Computed values

Li2B2Se5 (Cmcm) was studied in DFT (PBE), where its average volume per atom equals 24 Å3/atom. Experiment gives Li2B2Se5 (C2/c) a volume of 18.25 Å³/atom (diffraction).

monoclinic nickel cobalt iron selenide NiCoFe2Se8 (P2_1/c) was studied in r2SCAN+rVV10, where its net magnetization equals 0.0 μ_B/atom.